Task: estimate the PBEsol result for Hf1 N2 Ti3 (P4mm, #99).
Answer: density of states within about 0.2 eV of the Fermi energy 0.498 states/eV per atom

Q: What does r2SCAN give for Se6 Sn2 V1 (P-31m, #162) (remark: not the ground state; doubtful: it includes the strain energy of another functional's geometry)?
A: The E_f is -0.48 eV atom⁻¹.

Task: estimate the evGW0@PBEsol result for Sr3Bi2O8 (R-3m).
Answer: computed E_gap 3.31 eV

Q: What does PET-OMat-S (machine-learned potential) give for Hf2 Si2 Ta1 (P4/mbm, #127) (remark: without LO-TO splitting)?
A: The highest phonon wavenumber at q = 0 (without LO–TO splitting) is 444 cm-1.

Q: What does r2SCAN give for Be1 F4 Li2 (I-42m, #121)?
A: The electron band mass is 0.75 m_0.

As measured, Ag (Fm-3m) has a band gap of 0 eV (a metal, no gap).
Q: What does LDA give for 4H-Ag (P6_3/mmc, #194)?
A: The computed E_gap is 0.00 eV.

Task: estimate the PET-OMat-S (machine-learned potential) result for Al8 Au2 Pd1 Y4 Zn1 (Cm, #8) (+3% axial strain in the [001] direction).
Answer: total energy per atom referenced to zero strain 6.698 meV/atom and uniaxial tensile stress (negative in compression) 3.575 GPa

In experiments on BiFeO3 (perovskite), the saturation moment per atom is 0.01 μB (in a saturating field, 5 K, weak ferromagnetism of canted antiferromagnet, epitaxial film, SQUID magnetometry).
Task: estimate the SCAN result for tetragonal BiFeO3 (-1.5% axial strain in the [100] direction).
Answer: net magnetization 0.00 Bohr magnetons per atom

Q: What does r2SCAN give for Al1 O6 Ru1 Sr2 (Fm-3m, #225) (+2% biaxial strain parallel to (001), zero out-of-plane strain) (remark: not the ground state)?
A: The largest single-site spin moment (m_max) is 1.975 Bohr magnetons, the total energy per atom referenced to zero strain is 11.12 meV/atom and the average in-plane stress (tensile positive) is 7.737 GPa.

Q: What does LDA+U give for La2 Ni2 O7 (Fd-3m, #227)?
A: The computed E_gap is 0.32 eV.

Q: What does PET-OMat-S (machine-learned potential) give for PbHg2Zn2Se5 (R3m) (remark: without LO-TO splitting)?
A: The highest phonon wavenumber at q = 0 (without LO–TO splitting) is 202 cm-1.

Q: What does PBEsol give for Pd4Cu3Ga (Fmmm)?
A: The mean atomic volume is 13.2 Å³ per atom.

Task: estimate the PBEsol result for IrRh2Fe3Co2 (Fmmm).
Answer: density of states within about 0.2 eV of the Fermi energy 1.347 states/eV per atom and largest single-site spin moment (m_max) 2.669 Bohr magnetons

Q: What does PBEsol give for Ni2 Np1 (R-3m, #166)?
A: The density of states within about 0.4 eV of the Fermi energy is 1.955 states/eV per atom and the largest single-site spin moment (m_max) is 2.961 Bohr magnetons.

Q: What does HSE12s+SOC give for LuTaN2O (P4mm) (at 10 GPa)?
A: The mean atomic volume is 12.5 Å³ per atom.

Task: estimate the MACE-MPA-0+D3(BJ) (machine-learned potential) result for As4 Sn3 (P-43m, #215) (under an applied pressure of 2 GPa).
Answer: lowest ω_opt(Γ) (< 0 if imaginary) 48.57 cm-1